When CoNiAgIr in Pmm2 is calculated with PET-OMat-S (machine-learned potential), the shear modulus (VRH average) is 61.35 GPa, the Young's modulus (Voigt–Reuss–Hill average) is 162.7 GPa, the ν (Hill average) is 0.326, the aggregate compressional wave velocity VP is 4.347 km/s, the transverse acoustic velocity vT in polycrystalline form is 2.208 km/s and the Debye temperature (elastic) is 307.3 K.
When MgTlO6I in No. 149 is calculated with MACE-MPA-0 (machine-learned potential), the shear modulus (VRH average) is 45.17 GPa, the Young's modulus (Voigt–Reuss–Hill average) is 118.7 GPa, the elastic stiffness constant C11 is 194.2 GPa, the elastic stiffness constant C12 is 81.56 GPa, the elastic stiffness constant C13 is 64.94 GPa and the elastic stiffness constant C33 is 154.1 GPa.
When TiHf2Ga in No. 123 is calculated with PET-OMat-S (machine-learned potential), the shear modulus (VRH average) is 51.91 GPa, the Young's modulus (Voigt–Reuss–Hill average) is 133.8 GPa, the elastic stiffness constant C11 is 155.7 GPa, the elastic stiffness constant C12 is 79.34 GPa, the elastic stiffness constant C13 is 81.38 GPa and the elastic stiffness constant C33 is 155.9 GPa.
We ran PBEsol on K2ScInO4 in P2/m and found that its shear modulus (VRH average) is 56.95 GPa, its Young's modulus (Voigt–Reuss–Hill average) is 143.7 GPa, its ν (Hill average) is 0.261, its aggregate compressional wave velocity VP is 6.258 km/s and its transverse acoustic velocity vT in polycrystalline form is 3.558 km/s.
We ran PET-OMAD-S (machine-learned potential) on Y3Sc2GaN6 in No. 65 and found that its shear modulus (VRH average) is 120.3 GPa, its Young's modulus (Voigt–Reuss–Hill average) is 291.3 GPa, its ν (Hill average) is 0.211, its aggregate compressional wave velocity VP is 7.682 km/s, its transverse acoustic velocity vT in polycrystalline form is 4.650 km/s and its Debye temperature (elastic) is 656.0 K.
When ilmenite-type ZnGeO3 is calculated with PBEsol, the shear modulus (VRH average) is 55.95 GPa, the Young's modulus (Voigt–Reuss–Hill average) is 152.5 GPa, the elastic stiffness constant C11 is 356.2 GPa, the elastic stiffness constant C12 is 160.9 GPa, the elastic stiffness constant C13 is 101.4 GPa and the elastic stiffness constant C33 is 264.3 GPa.
When AgTaSe3 in Cmcm is calculated with PET-OMat-S (machine-learned potential), the shear modulus (VRH average) is 27.12 GPa, the Young's modulus (Voigt–Reuss–Hill average) is 71.61 GPa, the ν (Hill average) is 0.320, the aggregate compressional wave velocity VP is 3.572 km/s, the transverse acoustic velocity vT in polycrystalline form is 1.837 km/s and the Debye temperature (elastic) is 219.5 K.
We ran PBEsol on AlGaSe5 in No. 82 and found that its shear modulus (VRH average) is 23.77 GPa, its Young's modulus (Voigt–Reuss–Hill average) is 54.75 GPa, its maximum zone-centre phonon frequency ω_max of the modelled cell is 369.5 cm^-1, its mixing energy relative to Ga2Se5 and Al2Se5 in the I4/m structure is 1.159 meV/atom, its ν (Hill average) is 0.152 and its aggregate compressional wave velocity VP is 3.434 km/s.
When ScZrNi2 in No. 38 is calculated with SevenNet-l3i5 (machine-learned potential), the shear modulus (VRH average) is 22.20 GPa, the Young's modulus (Voigt–Reuss–Hill average) is 62.57 GPa, the ν (Hill average) is 0.409, the aggregate compressional wave velocity VP is 4.804 km/s, the transverse acoustic velocity vT in polycrystalline form is 1.884 km/s and the Debye temperature (elastic) is 248.1 K.
When ordered In0.5Ga0.5S0.5Te0.5 in No. 164 is calculated with PBEsol+D3, the shear modulus (VRH average) is 17.73 GPa, the Young's modulus (Voigt–Reuss–Hill average) is 45.12 GPa, the elastic stiffness constant C11 is 66.25 GPa, the elastic stiffness constant C12 is 24.87 GPa, the elastic stiffness constant C13 is 17.70 GPa and the elastic stiffness constant C33 is 49.26 GPa.
We ran PBEsol on Pb2SnSSe2 in No. 44 and found that its shear modulus (VRH average) is 30.43 GPa, its Young's modulus (Voigt–Reuss–Hill average) is 77.32 GPa, its ν (Hill average) is 0.270, its aggregate compressional wave velocity VP is 3.594 km/s, its transverse acoustic velocity vT in polycrystalline form is 2.017 km/s and its Debye temperature (elastic) is 223.4 K.
When CoSr2I6 in No. 12 is calculated with rVV10, the shear modulus (VRH average) is 11.02 GPa, the Young's modulus (Voigt–Reuss–Hill average) is 28.59 GPa, the maximum site-projected spin moment is 2.387 Bohr magnetons and the ν (Hill average) is 0.297.
When Sr2AuCuAs2 in No. 187 is calculated with PBEsol, the shear modulus (VRH average) is 36.97 GPa, the Young's modulus (Voigt–Reuss–Hill average) is 92.84 GPa, the elastic stiffness constant C11 is 142.0 GPa, the elastic stiffness constant C12 is 54.09 GPa, the elastic stiffness constant C13 is 34.50 GPa and the elastic stiffness constant C33 is 75.41 GPa.
When YCuSnSe2S in No. 9 is calculated with SevenNet-l3i5 (machine-learned potential), the shear modulus (VRH average) is 15.49 GPa, the Young's modulus (Voigt–Reuss–Hill average) is 40.12 GPa, the maximum zone-centre phonon frequency ω_max of the modelled cell is 259.1 cm^-1, the mixing energy relative to YCuSnS3 and YCuSnSe3 in the Ama2 structure is -2.518 meV/atom, the ν (Hill average) is 0.295 and the aggregate compressional wave velocity VP is 3.168 km/s.
We ran SevenNet-0 (machine-learned potential) on SrCrGe in No. 129 (remark: not the ground state) and found that its shear modulus (VRH average) is 11.97 GPa, its Young's modulus (Voigt–Reuss–Hill average) is 28.60 GPa, its elastic stiffness constant C11 is 68.90 GPa, its elastic stiffness constant C12 is 12.94 GPa, its elastic stiffness constant C13 is 13.94 GPa and its elastic stiffness constant C33 is 7.81 GPa.
We ran PET-OMat-S (machine-learned potential) on ordered Ta0.5Nb2.5Co in No. 139 and found that its shear modulus (VRH average) is 40.34 GPa, its Young's modulus (Voigt–Reuss–Hill average) is 112.6 GPa, its elastic stiffness constant C11 is 247.5 GPa, its elastic stiffness constant C12 is 145.6 GPa, its elastic stiffness constant C13 is 147.1 GPa and its elastic stiffness constant C33 is 244.1 GPa.
We ran PET-OMAD-S (machine-learned potential) on CaIn3Pd4 in Im-3m and found that its shear modulus (VRH average) is 32.47 GPa, its Young's modulus (Voigt–Reuss–Hill average) is 88.73 GPa, its maximum zone-centre phonon frequency ω_max of the modelled cell is 236.3 cm^-1, its mixing energy relative to CaPd and InPd in the Pm-3m structure is -50.08 meV/atom, its ν (Hill average) is 0.366 and its aggregate compressional wave velocity VP is 4.024 km/s.
When TiZnIn2 in No. 123 is calculated with PBEsol (remark: doubtful: differences from other cells or methods may come from unequal k-meshes, smearings or other settings), the shear modulus (VRH average) is 54.96 GPa, the Young's modulus (Voigt–Reuss–Hill average) is 138.5 GPa, the elastic stiffness constant C11 is 170.8 GPa, the elastic stiffness constant C12 is 58.33 GPa, the elastic stiffness constant C13 is 60.35 GPa and the elastic stiffness constant C33 is 166.3 GPa.
When La2CoSn in No. 160 is calculated with PET-OMat-S (machine-learned potential), the shear modulus (VRH average) is 15.43 GPa, the Young's modulus (Voigt–Reuss–Hill average) is 39.51 GPa, the elastic stiffness constant C11 is 67.06 GPa, the elastic stiffness constant C12 is 44.03 GPa, the elastic stiffness constant C13 is 17.56 GPa and the elastic stiffness constant C33 is 26.10 GPa.
We ran MACE-MPA-0 (machine-learned potential) on AlAgCu2 in P4mm and found that its shear modulus (VRH average) is 24.08 GPa, its Young's modulus (Voigt–Reuss–Hill average) is 67.24 GPa, its elastic stiffness constant C11 is 109.5 GPa, its elastic stiffness constant C12 is 107.0 GPa, its elastic stiffness constant C13 is 102.1 GPa and its elastic stiffness constant C33 is 130.3 GPa.
We ran PET-OMAD-S (machine-learned potential) on Mo2RuAg in No. 99 and found that its shear modulus (VRH average) is 21.06 GPa, its Young's modulus (Voigt–Reuss–Hill average) is 61.05 GPa, its elastic stiffness constant C11 is 247.2 GPa, its elastic stiffness constant C12 is 229.9 GPa, its elastic stiffness constant C13 is 184.6 GPa and its elastic stiffness constant C33 is 194.0 GPa.
When Fe3RuAl8 in No. 71 is calculated with r2SCAN, the shear modulus (VRH average) is 130.5 GPa, the Young's modulus (Voigt–Reuss–Hill average) is 311.2 GPa, the maximum zone-centre phonon frequency ω_max of the modelled cell is 478.9 cm^-1, the mixing energy relative to RuAl2 and FeAl2 in the I4/mmm structure is 12.24 meV/atom, the ν (Hill average) is 0.193 and the aggregate compressional wave velocity VP is 8.085 km/s.
We ran r2SCAN on GaN in No. 136 and found that its shear modulus (VRH average) is 89.02 GPa, its Young's modulus (Voigt–Reuss–Hill average) is 230.1 GPa, its ΔE relative to the WZ phase is 56.54 meV/atom, its ν (Hill average) is 0.293 and its empirically estimated Vickers hardness is 13.44 GPa. When GaN (P63mc) is measured, the Young's modulus is 320 GPa and the Poisson's ratio is 0.255 (isotropic average of measured elastic constants). When GaN (hexagonal, P63mc) is measured, the shear modulus is 121 GPa (Voigt average of measured single-crystal stiffnesses). When GaN (wurtzite, P63mc) is measured, the microindentation hardness is 10.2 GPa.
We ran PBEsol on SrB2Te4 in Cccm and found that its shear modulus (VRH average) is 18.62 GPa, its Young's modulus (Voigt–Reuss–Hill average) is 46.61 GPa, its ν (Hill average) is 0.252, its aggregate compressional wave velocity VP is 3.235 km/s and its transverse acoustic velocity vT in polycrystalline form is 1.864 km/s.
When Cs5CuO2Te in No. 123 is calculated with PBEsol, the shear modulus (VRH average) is 7.35 GPa, the Young's modulus (Voigt–Reuss–Hill average) is 19.68 GPa, the elastic stiffness constant C11 is 34.89 GPa, the elastic stiffness constant C12 is 9.47 GPa and the elastic stiffness constant C13 is 14.27 GPa.
We ran SevenNet-l3i5 (machine-learned potential) on Rb4BeAs2 in R-3m and found that its shear modulus (VRH average) is 4.74 GPa, its Young's modulus (Voigt–Reuss–Hill average) is 12.68 GPa, its elastic stiffness constant C11 is 21.98 GPa, its elastic stiffness constant C12 is 11.40 GPa, its elastic stiffness constant C13 is 5.60 GPa and its elastic stiffness constant C33 is 27.59 GPa.
We ran PET-OMat-S (machine-learned potential) on La4GaPS2 in No. 10 and found that its shear modulus (VRH average) is 33.32 GPa, its Young's modulus (Voigt–Reuss–Hill average) is 85.34 GPa, its ν (Hill average) is 0.281, its aggregate compressional wave velocity VP is 4.477 km/s, its transverse acoustic velocity vT in polycrystalline form is 2.472 km/s and its Debye temperature (elastic) is 271.9 K.
We ran SG4 on CsInS2 in No. 119 and found that its shear modulus (VRH average) is 18.56 GPa, its Young's modulus (Voigt–Reuss–Hill average) is 46.94 GPa, its elastic stiffness constant C11 is 74.86 GPa, its elastic stiffness constant C12 is 7.13 GPa and its elastic stiffness constant C13 is 20.31 GPa.
When YTiMoIr2 in No. 119 is calculated with PET-OMat-S (machine-learned potential), the shear modulus (VRH average) is 45.72 GPa, the Young's modulus (Voigt–Reuss–Hill average) is 125.1 GPa, the elastic stiffness constant C11 is 220.9 GPa, the elastic stiffness constant C12 is 115.2 GPa, the elastic stiffness constant C13 is 132.0 GPa and the elastic stiffness constant C33 is 224.3 GPa.
We ran PET-OMat-S (machine-learned potential) on ordered Mg0.5Cd0.5Y in No. 99 and found that its shear modulus (VRH average) is 21.76 GPa, its Young's modulus (Voigt–Reuss–Hill average) is 55.30 GPa, its elastic stiffness constant C11 is 58.26 GPa, its elastic stiffness constant C12 is 23.69 GPa, its elastic stiffness constant C13 is 35.41 GPa and its elastic stiffness constant C33 is 58.91 GPa.
When SrIrPdGa2 in I-4m2 is calculated with PET-OMAD-S (machine-learned potential), the shear modulus (VRH average) is 38.57 GPa, the Young's modulus (Voigt–Reuss–Hill average) is 100.5 GPa, the elastic stiffness constant C11 is 134.9 GPa, the elastic stiffness constant C12 is 57.58 GPa, the elastic stiffness constant C13 is 67.19 GPa and the elastic stiffness constant C33 is 109.1 GPa.
We ran PET-OMAD-S (machine-learned potential) on ordered Ga0.5Al0.5BP2 in No. 38 and found that its shear modulus (VRH average) is 66.14 GPa, its Young's modulus (Voigt–Reuss–Hill average) is 166.2 GPa, its ν (Hill average) is 0.256, its empirically estimated Vickers hardness is 9.987 GPa, its aggregate compressional wave velocity VP is 7.898 km/s and its transverse acoustic velocity vT in polycrystalline form is 4.523 km/s.